Calculations on Sn2P2S6 (space group Pc) (on the r2SCAN structure) with PBE0 (remark: it relaxed far from the starting structure) yield a calculated band gap of 3.5 eV.
With B3LYP, we obtain for rhombohedral silver tantalate (AgTaO3) (space group R3c, No. 161) a calculated band gap of 4.0 eV.
Calculations on orthorhombic CsLu7S11 (space group Cmce, No. 64) (using the r2SCAN-rVV10 relaxed structure) with CAM-B3LYP yield a calculated band gap of 5.6 eV.
In experiments on SrBi2Nb2O9 (Cmc21), the band gap is 3.43 eV (orthorhombic). With r²SCAN, we obtain for orthorhombic strontium bismuth niobium oxide a calculated band gap of 2.8 eV.
In the lab, RbSn2Br5 (I4/mcm) shows an optical gap of 3.2 eV (powder, optical spectroscopy). With HSE06, corrected for spin-orbit coupling, we obtain for tetragonal RbSn2Br5 (space group I4/mcm, No. 140) a calculated band gap of 3.1 eV.
With HSE, we obtain for monoclinic KSi2P3 (space group C2/c, No. 15) a calculated band gap of 1.7 eV.
Measurements on PbF2 (Fm-3m) find a band gap of 5.0 eV (CaF2 type, approximate). With HSE, we obtain for cubic lead difluoride (PbF2) (space group Fm-3m, No. 225) a calculated band gap of 5.7 eV.
Calculations on monoclinic tungsten(IV) oxide (space group P2_1/c, No. 14) with HSEsol yield a calculated band gap of 0.0 eV.
As measured, BaZrO3 (Pm-3m) has a band gap of 5.3 eV (cubic perovskite). With r²SCANh, we obtain for cubic BZO (space group Pm-3m, No. 221) (with r2SCAN cell and atomic positions) a calculated band gap of 4.6 eV.
As measured, OsSi (P213) has a band gap of 0.34 eV (cubic FeSi type, 300 K). Calculations on FeSi-type osmium monosilicide (with r2SCAN cell and atomic positions) with HSE yield a calculated band gap of 1.1 eV.
Calculations on monoclinic Ba6BiB3S12 (space group P2_1/c, No. 14) (using the r2SCAN-rVV10 relaxed structure) with G0W0 from r²SCAN, plus r²SCAN's shift by spin-orbit coupling yield a calculated band gap of 3.7 eV.
In experiments on Si3N4 (Fd-3m), the band gap is 4.8 eV (cubic spinel, powder, soft X-ray absorption and emission spectroscopy). Calculations on gamma-trisilicon tetranitride (space group Fd-3m, No. 227) (with r2SCAN cell and atomic positions) with HSE yield a calculated band gap of 4.8 eV.
In experiments on CsCuZrS3 (Cmcm), the band gap is 1.42 eV (diffuse reflectance). With HISS, we obtain for CsCuZrS3 (space group Cmcm) (on the r2SCAN structure) a calculated band gap of 1.9 eV.
When Sb2Se3 (Pnma) is measured, the band gap is 1.2 eV (orthorhombic, 0 K, approximate). Calculations on antimonselite (antimony(III) selenide) with HSEsol yield a calculated band gap of 1.4 eV.
In experiments on KBr (Fm-3m), the band gap is 7.4 eV. With HISS, we obtain for rock-salt potassium bromide (using the r2SCAN-rVV10 relaxed structure) a calculated band gap of 6.2 eV.
In experiments on Y3Sc2Al3O12 (Ia-3d), the band gap is 6.0 eV (garnet, 298 K). Calculations on Y3Sc2Al3O12 garnet with LAK yield a calculated band gap of 5.0 eV.